According to HSE06 hybrid DFT, NaGdBr4 (space group P2/c) has a calculated direct gap E_g^dir of 5.23 eV.

Experimentally, SiC (3C, F-43m) has a smallest direct gap of 6.0 eV (298 K). According to HSE06 hybrid DFT, orthorhombic silicon carbide (SiC) (space group Pnma, no. 62) has a calculated direct gap E_g^dir of 3.23 eV.

According to HSE06 hybrid DFT, CaPtSc6I12 (space group R-3) has a calculated direct gap E_g^dir of 1.45 eV.

When V2O5 (Pmmn) is measured, the smallest direct gap is 2.3 eV (powder, diffuse reflectance). When V2O5 (orthorhombic, Pmmn) is measured, the density is 3.35 g/cm³. At the HSE06 hybrid DFT level, ζ-vanadium pentoxide (space group C2/m, no. 12) shows a calculated direct gap E_g^dir of 3.40 eV, a ρ_calc of 3.42 g/cc and an energy above the lowest-energy combination of other phases of 40 meV/atom.